Calculated properties

Calculations on chalcopyrite CuInSe$_{2}$ (+0.75% uniaxial strain along [110]) with PBEsol+D3(BJ) yield a volume of 23.4 Å3/atom. As measured, unstrained CuInSe2 (I-42d) has a volume of 24.26 Å³/atom (diffraction).
Calculations on GeAs$_{2}$STe$_{3}$ [No. 44] (at 2 GPa) with PET-OMat-S (machine-learned potential) yield a volume of 26.4 Å3/atom.
With r²SCAN, we obtain for BN [F-43m] (-3% uniaxial strain along [111]) a volume of 5.7 Å3/atom. As measured, unstrained BN (F-43m) has a volume of 5.91 Å³/atom (diffraction).
Calculations on face-centered cubic Er (+1.6% uniaxial strain along [001]) with MACE-MPA-0 (machine-learned potential) yield a volume of 30.8 Å3/atom. Measurements on unstrained Er (P63/mmc) find a volume of 30.50 Å³/atom (43 K, diffraction).